{"compound": "scheelite-type LuVO₄", "system": "(001) in-plane biaxial strain of +1.6%", "method": "HSE06", "average volume per atom [Å3/atom]": 11.7, "measured": "unstrained LuVO4 (I41/amd): volume = 12.80 Å³/atom (298 K, diffraction)"}
{"compound": "In5AlP4Sb2", "space_group": "Cm", "method": "vdW-DF-C09", "remark": "doubtful: it includes the strain energy of another functional's geometry", "enthalpy of formation [eV atom⁻¹]": -0.13}
{"compound": "Sr₂IrNi intermetallic", "space_group": "R3m, rhombohedral", "method": "PET-OMat-S (machine-learned potential)", "enthalpy of formation [eV atom⁻¹]": -0.22}
{"compound": "Al6TeO12", "space_group": "R-3", "method": "MACE-MPA-0 (machine-learned potential)", "remark": "without LO-TO splitting", "highest-frequency Γ mode without LO–TO splitting [cm^-1]": 757}